Q: What does DFT-PBE give for Ga₄PAsSb₂ (#8)?
A: The a-axis lattice constant is 13.85 Å, the b-axis lattice constant is 4.189 Å, the c-axis lattice parameter is 7.259 Å, the ρ is 5.034 g/cc, the mean nearest-neighbour (NN) spacing is 2.491 Å and the lattice parameter β (conventional cell) is 100.1 deg.

Q: What does PET-OMAD-S (machine-learned potential) give for AlB₅N₄As₂ (#8) (remark: without LO-TO splitting)?
A: The ω_max(Γ) is 1449 1/cm.

Task: estimate the SevenNet-0 (machine-learned potential) result for RbLaAsCl (#160) (+0.5% (0001) biaxial strain).
Answer: elastic strain energy 0.371 meV per atom and mean biaxial stress (tension positive) 0.343 GPa

Q: What does PBE+D4 give for a two-dimensional (2D) nanosheet of As?
A: The conduction band minimum below the vacuum level is 3.8 eV.

Task: estimate the MACE-MPA-0 (machine-learned potential) result for TiNbO₄ (#119) (+4.5% uniaxial strain parallel to [001]).
Answer: volume 13 Å³/atom

Q: What does DFT (r2SCAN) give for MgY₂Te₄ (#187)?
A: The calculated E_g (direct) is 1.360 eV.

Q: What does PW91 give for Ga₂AlPAs₂ (#156)?
A: The volume is 23 Å³/atom.

Q: What does SCAN give for FeCoPtNi (Pmmm)?
A: The net spin moment is 1.5 Bohr magnetons per atom.
Experimentally, FeCoPtNi (alloy, Fm-3m) has a saturation moment per atom of 1.452 μB (50 K, isothermal magnetization).

Q: What does DFT-PBE give for Ge₂SiN₄ (#160) (-0.75% (0001) biaxial strain)?
A: The calculated E_g (direct) is 1.918 eV.

Task: estimate the PBE0@PBE result for Cd₆SeTe₅ (#156).
Answer: calculated band gap E_g 1.9 eV

Task: estimate the GFN1-xTB (tight binding) result for TiO2-II (Pbcn).
Answer: wavenumber of the lowest-lying optical phonon at the Brillouin zone centre (negative if imaginary) 138.6 1/cm

Task: estimate the DFT-PBE result for WMo3Te8 (Imm2) (-1% biaxial strain in the (010) plane) (remark: doubtful).
Answer: CBM effective mass 0.45 m0